{"formula": "Zn3CdSe3Te", "sg": "Pmm2", "case": "+1.8% shear strain between [010] and [100]", "xc": "PBE0@PBE", "calculated electronic band gap [eV]": 2.31}
{"formula": "Sn2CaSrO6", "sg": "P4/mmm", "xc": "PBE+U", "calculated electronic band gap [eV]": 1.15}
{"formula": "BAlAsSb", "sg": "P3m1", "xc": "PBE0", "calculated electronic band gap [eV]": 1.86}
{"formula": "TiZr2O6", "sg": "Immm", "case": "at 3 GPa", "xc": "LDA", "calculated electronic band gap [eV]": 1.67}
{"formula": "Al2PAs", "sg": "R3m", "case": "+2.25% biaxial strain in the (11-20) plane", "xc": "GW (G₀W₀@PBE)", "calculated electronic band gap [eV]": 1.87}
{"formula": "cubic diamond (C)", "case": "at 2 GPa", "xc": "LDA", "calculated electronic band gap [eV]": 4.13, "experiment": "C (diamond, Fd-3m) at ambient pressure: band gap 5.4 eV (300 K)"}
{"formula": "Zn3MgO4", "sg": "P3m1", "xc": "GLLB-SC", "calculated electronic band gap [eV]": 3.00, "experiment": "Mg0.25Zn0.75O (alloy, wurtzite, P63mc): band gap 3.8 eV (film, 300 K, optical absorption)"}
{"formula": "h-BN", "xc": "HSE06", "calculated electronic band gap [eV]": 4.76, "experiment": "band gap 6.4 eV (hexagonal, approximate)"}